According to PBE, SnSi3O8 [Immm] (-3% biaxial strain in the (010) plane) has an E(ε) − E(0) of 33.90 meV atom⁻¹ and a direction-averaged in-plane stress σ_ip (positive for tension) of -20.91 GPa. At the PBEsol level, zircon-type ZrSiO₄ (biaxially strained by +0.75% in the (001) plane) (remark: doubtful) shows an electron effective mass m* of 3.25 m0. According to LDA, hexagonal YTaSe₂Te₂ [P6̄m2] has a density of states N(E) averaged over approximately E_F ± 0.2 eV of 0.920 states/eV per atom. At the SevenNet-0 (machine-learned potential) level, rhombohedral InScO₃ [R3̄c] shows a bulk modulus B of 145 GPa. At the PBEsol+D3(BJ) level, cubic Rb₂Se (biaxially strained by +2.4% in the (110) plane) shows a ⟨ε_∞⟩ of 3.383 and a polarization-averaged long-wavelength refractive index of 1.839. At the PBEsol0 level, trigonal ScYAl₂O₆ [P3̄m1] shows a calculated band gap of 6.14 eV. According to PBE, orthorhombic Nb₃Ni₂Al₇ [Fmmm] has a density of states N(E) averaged over approximately E_F ± 0.4 eV of 0.913 states/eV per atom. At the SCAN level, LiZnP [F-43m] shows a calculated lowest direct band-gap energy E_dir of 2.124 eV. According to PBE, W2MoGeSi5 [Cm] has a length of lattice vector a of 12.15 Å, a unit-cell parameter b of 4.591 Å, a unit cell dimension c of 4.586 Å, a density of 8.944 g/cm³, a ⟨d_NN⟩ of 2.613 Å and a conventional unit cell angle β of 100.8 degrees. At the HSE06@PBE level, B2TaNbO8 [I-4m2] (+2% uniaxial strain along [110]) shows a calculated lowest direct band-gap energy E_dir of 5.170 eV. At the PBEsol level, trigonal ZrSiC₂ [P3m1] (P3m1 ordered phase, 12% dissimilar pairs) shows an energy relative to the P63mc ordering of -92.66 meV atom⁻¹. According to vdW-DF-cx, orthorhombic NbPt₂ [Immm] has a volume of 15.6 Å^3/atom. Experimentally, NbPt2 (Immm) has a volume of 15.60 Å³/atom (diffraction). At the SevenNet-0 (machine-learned potential) level, orthorhombic WMoIrCu [Pmm2] shows a formation energy of -0.10 eV/atom. At the PBEsol level, cubic BaZrO3 [Pm-3m] (at 3 GPa) shows a calculated lowest direct band-gap energy E_dir of 3.342 eV. Experiment gives BaZrO3 (cubic perovskite, Pm-3m) at ambient pressure a smallest direct gap of 5.3 eV (Gamma-Gamma). At the PBE level, monoclinic SnGeSiSe₆ [Cc] (remark: doubtful) shows a m_h* (harmonic average over directions) of 1.136 m0. According to PBE+D3(BJ), Hg4Se3S [P-43m] has a volume of 28.8 Å^3/atom. At the PBEsol level, AgAl [P-6m2] (+2.4% biaxial strain in the (0001) plane, other dimensions held) shows a density of states N(E) averaged over approximately E_F ± 0.2 eV of 0.261 states/eV per atom, an average electron speed at the Fermi level of 9.660 10⁵ m/s, an E(ε) − E(0) of 13.03 meV atom⁻¹ and a direction-averaged in-plane stress σ_ip (positive for tension) of 4.941 GPa. According to GFN1-xTB (tight binding), Ag [Fm-3m] has a G_VRH of 21.96 GPa, a Hill-averaged Young's modulus of 61.85 GPa, a single-crystal elastic constant C11 of 130.5 GPa, a single-crystal elastic constant C12 of 103.2 GPa and a single-crystal elastic constant C44 of 30.19 GPa. Experimentally, it has a shear modulus of 30.3 GPa (293 K, isotropic aggregate), a Young's modulus of 75.8 GPa (298 K), a C11 of 122.2 GPa (fcc, single crystal, 298 K), a C12 of 91.5 GPa (single crystal, 293 K, ultrasonic) and a C44 of 45.3 GPa (single crystal, 298 K). According to PET-OMAD-S (machine-learned potential), tetragonal Cu₂CdGeTe₄ [I4̄] (biaxially strained by +1.5% in the (110) plane) has an E(ε) − E(0) of 3.380 meV atom⁻¹ and a direction-averaged in-plane stress σ_ip (positive for tension) of 1.263 GPa. According to HSE06@PBE, orthorhombic PbZrO₃ [Cmcm] has a calculated band gap of 3.08 eV. According to PBEsol, monoclinic NbW₆MoPt₄ [Pm] has a density of states N(E) averaged over approximately E_F ± 0.4 eV of 0.706 states/eV per atom. At the PBE level, monoclinic Ta₂Ti₂CN [Pm] shows a density of states N(E) averaged over approximately E_F ± 0.2 eV of 0.502 states/eV per atom. At the PBE+D3(BJ) level, trigonal Zr₂S₃Se [P3m1] shows a bulk modulus B of 42 GPa. According to r2SCAN+rVV10, GeAs2STe3 [R3m] (remark: doubtful: it includes the strain energy of another functional's geometry) has a formation energy of -0.01 eV/atom.